DFT results

[DFT (r2SCAN)] orthorhombic Al3Cu2HfNiSc2(010) in Amm2, 12.0 Å slab: surface energy per unit area = 1.9 J/m^2
[DFT (r2SCAN)] trigonal Cu9NiPt2(0001) in P-3m1, 12.5 Å slab: ⟨d_NN⟩ = 2.528 Å, slab thickness d between the centres of the outermost atoms = 10.43 Å, minimum atomic pair distance r_min = 2.516 Å
[hybrid DFT (HSE06)] monoclinic Pd3Te8V in C2/m, substitutional P impurity at the Te site (site 1 of 3), 1 in every 24 substituted (remark: not the ground state; doubtful: the cells may be in different spin or electronic states, so their differences needn't come from the stated change): net spin magnetization integrated over the cell = 5.764 μB, maximum atom-resolved spin moment = 2.058 μB
[r²SCAN+rVV10] trigonal Co2FeHf3 in P-3m1, neutral Co-on-Hf antisite (next to 4 Co and 4 Fe), 36-site supercell: electronic density of states near the Fermi level (within about 0.4 eV) = 0.467 states/eV per atom, spin polarisation in the vicinity of the Fermi level = 30.69 %, net spin magnetization integrated over the cell = 14.24 μB, maximum atom-resolved spin moment = 1.995 μB
[EV93] MgMnTeO6 in P312 (remark: not the ground state): maximum atom-resolved spin moment = 2.742 μB
[HSEsol] orthorhombic Au4CuGa2(010) in Pbam, 12.0 Å slab (remark: doubtful: it includes the strain energy of another functional's geometry): surface energy per unit area = 1.3 J/m^2
[BEEF-vdW] cubic AuCuSi in F-43m, neutral interstitial O atom, 24-atom host supercell, chemical potentials taken from the elemental phases (remark: doubtful: it includes the strain energy of another functional's geometry): E_f = -0.6 eV
[r²SCAN+SOC] Cs2BiF6 in Fm-3m, (111) surface, 5.4 Å film: work function φ = 5.5 eV
[DFT (PBEsol)] monoclinic AgS4Sn2Y in P2/m: bulk modulus K = 70 GPa
[rev-vdW-DF2] tetragonal BiOCl in P4/nmm, sheet, 2 layers: calculated E_g = 2.6 eV; vs experiment: bulk BiOCl (tetragonal, P4/nmm): band gap 3.44 eV (powder, UV-vis diffuse reflectance)
[r²SCAN+SOC] cubic IrSn2(311) in Fm-3m, 5.7 Å slab: electronic density of states near the Fermi level (within about 0.2 eV) = 0.526 states/eV per atom
[DFT (PBEsol)] orthorhombic MgSnSr in Pnma: atomic volume = 29 A^3/atom; vs experiment: volume 29.35 Å³/atom (diffraction)
[DFT (r2SCAN)] orthorhombic Bi3Sr2 in Pnna, neutral Bi vacancy (10-fold site), 40-site supercell: average outward displacement of the defect's nearest neighbors = -0.058 Å, maximum displacement of a host atom from its unrelaxed position = 0.447 Å
[vdW-DF-C09] tetragonal Au14InZn in P4/mmm, neutral interstitial B atom, 32-site supercell: electronic density of states near the Fermi level (within about 0.4 eV) = 0.295 states/eV per atom
[MACE-MPA-0 (machine-learned potential)] Ag3Br2Cl2 in P-1: atomic volume = 27 A^3/atom
[HSE06+D3(BJ)] triclinic HfTe3 in P-1: electronic density of states near the Fermi level (within about 0.4 eV) = 0.248 states/eV per atom